Calculated properties

Compound  Space group  experiment  Functional  Remark  Calculated band gap [eV]
HgAuUTe$_{3}$  Cmcm  -  hybrid DFT (HSE06)  -  0.00
FrHgPuSe3  Cmcm  -  r2SCAN+rVV10  -  0.61
AgBiSe$_{2}$ (silver bismuth diselenide)  I4$_{1}$/amd  AgBiSe2 (P-3m1): band gap = 0.6 eV (at an unstated temperature)  r2SCAN+rVV10  -  0.07
Rb$_{3}$KNp$_{2}$Te$_{6}$  C2/m  -  r2SCAN+rVV10  -  0.52
CsTlWCl$_{6}$  P312  -  r2SCAN+U+rVV10  -  1.43
C$_{6}$H$_{5}$O$_{3}$N  P2$_{1}$  -  hybrid DFT (HSE06)  -  3.70
CsAg3Br6  P1  -  hybrid DFT (HSE06)  -  0.07
Rb$_{3}$ZrSe$_{3}$  C2/m  -  r2SCAN+rVV10  -  0.55
Ba$_{5}$RhAu$_{2}$  C2/c  -  DFT (r2SCAN)  -  0.00
CoCN$_{2}$ (cobalt cyanamide)  P6$_{3}$/mmc  -  hybrid DFT (HSE06)  -  3.20
Cr$_{3}$Fe$_{2}$N  P4$_{1}$2$_{1}$2  -  hybrid DFT (HSE06)  -  0.00
FeAl$_{2}$Br$_{8}$  C2/m  -  hybrid DFT (HSE06)  -  3.99
FeAl$_{2}$TeO$_{8}$  Cmmm  -  hybrid DFT (HSE06)  -  2.94
Sr$_{2}$BeSi$_{2}$O$_{7}$  P-42$_{1}$m  -  hybrid DFT (HSE06)  -  6.80
Cs$_{2}$KI$_{3}$  P-3m1  -  hybrid DFT (HSE06)  -  4.93
C12H10CoN8  P-1  -  hybrid DFT (HSE06)  -  2.77
SrCe(AsO$_{4}$)$_{2}$  I-4  -  hybrid DFT (HSE06)  -  2.86
C$_{8}$H$_{15}$F$_{6}$N$_{2}$P  P2$_{1}$/m  -  hybrid DFT (HSE06)  -  6.40
Ba$_{2}$Au$_{6}$AlSi  Immm  -  DFT (r2SCAN)  -  0.00
V$_{2}$Pd$_{9}$Al  P4/mmm  -  DFT (r2SCAN)  -  0.00
AgSb(SO$_{4}$)$_{2}$  R-3  -  DFT (r2SCAN)  -  3.74
Cs3SmF6  C2/m  -  hybrid DFT (HSE06)  4f levels left out  8.00
Mg$_{6}$Pd  Cmcm  -  DFT (r2SCAN)  -  0.00
La$_{6}$PtSe$_{3}$S$_{2}$  C2/m  -  r2SCAN+rVV10  -  0.00
K$_{2}$HgNp$_{3}$O$_{12}$  C2/m  -  hybrid DFT (HSE06)  -  2.67
Cs$_{2}$Cd$_{2}$Se$_{2}$S  C2/m  -  r2SCAN+rVV10  -  1.82
Tl$_{3}$CdFe$_{2}$F$_{9}$  C2  -  hybrid DFT (HSE06)  -  2.54
ZnTe$_{5}$  Cmmm  -  r2SCAN+rVV10  -  0.00
SrCoPuO$_{6}$  P-31c  -  hybrid DFT (HSE06)  -  2.52
ScCuZnAl  F-43m  -  DFT (r2SCAN)  -  0.00
Sc2GaVO6  R3  -  hybrid DFT (HSE06)  -  3.14
RbSrYCl$_{6}$  P-31c  -  r2SCAN+rVV10  -  5.91